Simulation summary

SbNbAs2Cl2 in P-6m2 | PBE+D3(BJ) | calculated energy band gap: 0.00 eV
AlInAsP in Pmm2, +1% strain applied along the [100] axis | LAK | calculated energy band gap: 1.85 eV
gallium aluminum nitride GaAlN2 in P3m1, +2% strain applied along the [11-20] axis | LDA (VWN) | calculated energy band gap: 2.77 eV
ZnLi2OSe in P4/mmm, -1.2% strain applied along the [100] axis | PBE0 | calculated energy band gap: 1.80 eV
Y2InGaO6 in P-6m2, at 16 GPa | HSE06@PBE | calculated energy band gap: 4.38 eV
Mg-Cu-Sn compound Mg6CuSn in Amm2, biaxial ε∥ = +2%, (001) plane | PBE | calculated energy band gap: 0.00 eV
yttrium titanium oxide YTiO3 in Pm-3m, lattice fixed to that of YAlO3 | LDA | calculated energy band gap: 0.00 eV; vs expt.: unstrained YTiO3 (phase not stated): band gap 1.0 eV (Mott insulating phase, approximate)
AlGaIn2SbAs3 in Pmm2, -1% strain applied along the [010] axis | vdW-DF-cx | calculated energy band gap: 0.20 eV
WVO4 in Pmma, no spin | RPBE | calculated energy band gap: 0.00 eV
scheelite-type TcAgO4, at a pressure of 3 GPa | PBE | calculated energy band gap: 1.45 eV
Ge3BrI5 in P3m1 | r2SCAN+rVV10 | calculated energy band gap: 1.89 eV
cadmium hafnium oxide CdHfO3 in R32 | HSE06@PBE | calculated energy band gap: 3.96 eV
Cd2MgS2Se in P3m1, lattice fixed to that of MgZn2S2Se | PBEsol | calculated energy band gap: 1.27 eV
lead mercury telluride Pb3HgTe4 in R3m | r2SCAN0 | calculated energy band gap: 1.61 eV
TiPtSi in F-43m, on the lattice of TiNiSi | GW (G0W0@PBE) | calculated energy band gap: 1.42 eV
Ag2Ga2SeSTe2, sheet, on the lattice of In2Ga2SeSTe2 | PBE (remark: doubtful: the gap is so narrow that the bands may be crossed or inverted) | calculated energy band gap: 0.09 eV
Al2AsSb in P-4m2, -2% uniaxial strain along [100] | HSE06 | calculated energy band gap: 1.29 eV
Mo-Ni-Sn compound MoNi2Sn in Fm-3m | LDA | calculated energy band gap: 0.00 eV
Ti3VSi2Ge2 in Pm | PBE | calculated energy band gap: 0.00 eV
Rb2SnF6 in P-3m1, on the lattice of Rb2GeF6 | HSE06@PBE | calculated energy band gap: 7.62 eV
InAl2P3 in Imm2 | HSE06@PBE | calculated energy band gap: 2.23 eV
Zn4S3Se in Pm, +0.75% strain applied along the [001] axis | r2SCAN | calculated energy band gap: 2.36 eV
cesium chloride CsCl in P6_3/mmc | HSE06@PBE | calculated energy band gap: 5.75 eV; vs expt.: CsCl (Pm-3m): band gap 8.3 eV
K6NI3 in Fm-3m | r2SCANh | calculated energy band gap: 0.63 eV
Zn2SnGeO6 in R3, +0.75% biaxial strain in the (0001) plane | PBE | calculated energy band gap: 1.49 eV
CsCl-type KBr | GW (G0W0@PBE) | calculated energy band gap: 6.50 eV; vs expt.: KBr (Fm-3m): band gap 7.3 eV (threshold of recombination-luminescence excitation)
In2S3 in Imm2 | HSE06@PBE | calculated energy band gap: 1.81 eV; vs expt.: In2S3 (I41/amd): band gap 2.1 eV
Hf-Nb-Ni compound HfNbNi2 in P4/mmm, at a pressure of 9 GPa | PBE | calculated energy band gap: 0.00 eV
lanthanum rhodium germanide LaRhGe3 in I4mm, (110) plane strained biaxially by +2.4%, remaining dimensions unchanged | r2SCAN | calculated energy band gap: 0.00 eV; vs expt.: unstrained LaRhGe3 (I4mm): band gap 0 eV (a metal, no gap)
w-BN in P63mc, +1.5% biaxial strain in the (0001) plane, other dimensions held | LDA | calculated energy band gap: 5.15 eV; vs expt.: unstrained BN (phase not stated): band gap 6.4 eV (300 K, indirect)
tungsten telluride WTe2, two-dimensional crystal, +1.6% equibiaxial in-plane strain | PBEsol | calculated energy band gap: 0.00 eV
zincblende CdO | HSE06 | calculated energy band gap: 1.00 eV; vs expt.: CdO (Fm-3m): optical gap 2.29 eV (polycrystal, direct, Burstein-shifted, electron concentration 0.9 to 1.6e20 cm-3, photocurrent quantum yield spectra)